DFT results

* BiAlSe3 (space group R3c): GGA-PBE hole effective mass (harmonic mean over directions) 0.465 m_e
* 4H-germanium carbide, (0001)-plane biaxial strain: -1%: GGA-PBEsol hole effective mass (harmonic mean over directions) 0.460 m_e, total energy per atom referenced to zero strain 3.987 meV atom⁻¹, avg. in-plane stress (+ = tension) -5.153 GPa
* breithauptite (nickel monoantimonide): DFT-LDA D(E) averaged from about 0.2 eV below to about 0.2 eV above EF 0.522 states/eV per atom, average Fermi velocity 6.525 10⁵ m/s
* cubic YHF (space group No. 216), external pressure of 4 GPa: optB86b-vdW cell volume per atom 12.5 Å^3/atom
* Fe2Pt3Ni3 (space group P4mm), -2% biaxial strain in the (001) plane: GGA-PBEsol D(E) averaged from about 0.2 eV below to about 0.2 eV above EF 0.898 states/eV per atom, DOS spin polarization near EF -57.48 %, largest on-site spin moment 2.997 Bohr magnetons, total energy per atom referenced to zero strain 10.35 meV atom⁻¹, avg. in-plane stress (+ = tension) -6.807 GPa
* orthorhombic CuInSSe (space group No. 24), (001)-plane biaxial strain: -4.5%: DFT-LDA cell volume per atom 21.0 Å^3/atom
* tetragonal SiGe5 (space group No. 119), external pressure of 3 GPa: GGA-PBEsol frequency of the lowest Γ-point optical mode (negative values denote imaginary frequencies) 66.97 cm-1
* cubic GaAl3N4 (space group No. 215), external pressure of 12 GPa: GGA-PBEsol frequency of the lowest Γ-point optical mode (negative values denote imaginary frequencies) 243.2 cm-1, ε∞ (isotropic average) 4.799, direction-averaged n(0) 2.191, birefringence (ne − no) 0.000
* zinc-blende SnC (space group F-43m): GGA-PBEsol density 6.805 g/cm³, mean nearest-neighbour distance 2.180 angstrom, unit-cell parameter a 5.034 angstrom, average distance from the Sn site to its 4 nearest neighbors 2.180 angstrom
* trigonal CoAuCu2Sn4 (space group No. 156): revTPSS calculated energy gap 0.00 eV
* orthorhombic zirconium titanate (space group No. 31), uniaxial strain ∥ [100]: +3%, transverse dimensions constant: GGA-PBE total energy per atom referenced to zero strain 10.42 meV atom⁻¹, uniaxial stress (tension positive) 5.732 GPa
* rhombohedral SnSi3 (space group No. 160): CHGNet 0.3.0 (machine-learned potential) frequency of the lowest Γ-point optical mode (negative values denote imaginary frequencies) 57.40 cm-1
* monoclinic Li2ZrO3 (space group C2/c), -1.5% biaxial strain in the (001) plane: HSE06@PBE calculated smallest direct gap 5.822 eV [measured: unstrained Li2ZrO3 (C2/c): smallest direct gap = 5.5 eV (powder, UV-vis diffuse reflectance)]
* orthorhombic TaTiCo6Al4 (space group No. 25): GGA-PBE D(E) averaged from about 0.4 eV below to about 0.4 eV above EF 0.522 states/eV per atom, DOS spin polarization near EF 30.63 %, largest on-site spin moment 0.611 Bohr magnetons
* LaIBr (space group P-6m2): optB88-vdW (remark: doubtful) D(E) averaged from about 0.4 eV below to about 0.4 eV above EF 0.852 states/eV per atom
* orthorhombic Nd3Mn9Sn3Ge2 (space group No. 38): GGA-PBE cell volume per atom 19.1 Å^3/atom
* tetragonal Li6GeWS8 (space group No. 111): PET-MAD-S 1.6 (machine-learned potential) elastic stiffness coefficient c11 25.32 GPa, elastic stiffness coefficient c12 2.77 GPa, elastic stiffness coefficient c13 2.55 GPa, elastic stiffness coefficient c33 25.32 GPa, elastic stiffness coefficient c44 1.97 GPa
* trigonal MgCdZn2S4 (space group No. 156): PBEsol+D3(BJ) calculated energy gap 1.46 eV
* ZnSn3O4 (space group P4mm): optB88-vdW calculated energy gap 1.31 eV
* monoclinic ZnC2Se2 (space group No. 7), (010)-plane biaxial strain: -1.2%: GGA-PBEsol maximum first-shell bond length around zinc 2.491 angstrom, perpendicular strain ε⊥ along the (010) normal 0.848 %
* orthorhombic TaNb3AsP3 (space group No. 25), uniaxially strained by -0.75% along [100]: MACE-MPA-0 (machine-learned potential) total energy per atom referenced to zero strain 0.775 meV atom⁻¹, uniaxial stress (tension positive) -2.080 GPa
* monoclinic ZrTi3Si2Ge2 (space group No. 6): LAK D(E) averaged from about 0.2 eV below to about 0.2 eV above EF 0.382 states/eV per atom
* tetragonal Co2NiZn (space group No. 123): GGA-PBEsol magnetic moment per atom 0.87 Bohr magnetons per atom
* t-tellurium, -2.4% equibiaxial strain in (0001), other strain components zero: PET-OMat-S+D3(BJ) (machine-learned potential) (remark: without LO-TO splitting) highest optical phonon frequency at Γ 140 cm-1 [measured: unstrained Te (P3221): highest zone-centre phonon = 141 cm⁻¹ (Raman at room temperature)]